Computed values

ScSi (scandium monosilicide) (space group Pnma) | PET-MAD-S 1.6 (machine-learned potential) | mean atomic volume 18.0 A^3/atom
Ta3Nb4Mo (space group Im-3m) | DFT (PBEsol) | mean atomic volume 17.3 A^3/atom
USb2O6 (space group C2/m) | PET-OMat-S+D3(BJ) (machine-learned potential) | mean atomic volume 14.8 A^3/atom [lab value: volume 14.96 Å³/atom (diffraction)]
LiAgAlGaS4 (space group I-4) | hybrid DFT (HSE06) | mean atomic volume 20.8 A^3/atom
MoMnIrSi (space group F-43m) | SevenNet-l3i5 (machine-learned potential) | mean atomic volume 13.3 A^3/atom
YCu2Ga2 (space group Fmmm) | DFT (PBEsol) | mean atomic volume 16.6 A^3/atom
SnSi3 (space group P-4m2) | DFT (r2SCAN) | mean atomic volume 23.4 A^3/atom
Li6Be3Si2Ge (space group Imm2) | hybrid DFT (HSE06) | mean atomic volume 11.8 A^3/atom
Ti2MnCo6As6 (space group R-3) | SevenNet-l3i5 (machine-learned potential) | mean atomic volume 14.4 A^3/atom
SiGeC2 (space group P-4m2) | hybrid DFT (HSE06) | mean atomic volume 11.0 A^3/atom
V6Cr5In (space group Immm) | hybrid DFT (HSE06) | mean atomic volume 12.8 A^3/atom
Hf6FeCo2N6 (space group Fmmm) | DFT (r2SCAN) | mean atomic volume 11.5 A^3/atom
Ir8Cu2Al5Ga (space group Amm2) | hybrid DFT (HSE06) | mean atomic volume 13.2 A^3/atom
γ-CsPbI3 (space group Pnma) | hybrid DFT (HSE06) | mean atomic volume 47.5 A^3/atom [lab value: volume 47.46 Å³/atom (295 K, diffraction)]
AgAuInBSe4 (space group I-4) | DFT (r2SCAN) | mean atomic volume 23.3 A^3/atom
W6Si3C2N (space group P2) | PET-MAD-S 1.6 (machine-learned potential) | mean atomic volume 12.9 A^3/atom
In5GaN3PAs2 (space group Cm) | DFT (PBEsol) | mean atomic volume 20.0 A^3/atom
scheelite-type UGeO4 | PET-OMat-S+D3(BJ) (machine-learned potential) | mean atomic volume 12.1 A^3/atom [lab value: volume 12.09 Å³/atom (diffraction)]
WAl (space group Fd-3m) | DFT (r2SCAN) | mean atomic volume 15.1 A^3/atom
Al3Te4 (space group C2/m) | rev-vdW-DF2 | mean atomic volume 27.0 A^3/atom
Ag4TeO5 (space group I4/m) | PET-OMAD-S (machine-learned potential) | mean atomic volume 13.6 A^3/atom
IrCo (space group R-3m) | DFT (r2SCAN) | mean atomic volume 12.8 A^3/atom
Y4CoCuS2 (space group Pm) | MACE-MPA-0 (machine-learned potential) | mean atomic volume 21.3 A^3/atom
Ti3VO8 (space group Immm) | PET-OMat-S (machine-learned potential) | mean atomic volume 10.6 A^3/atom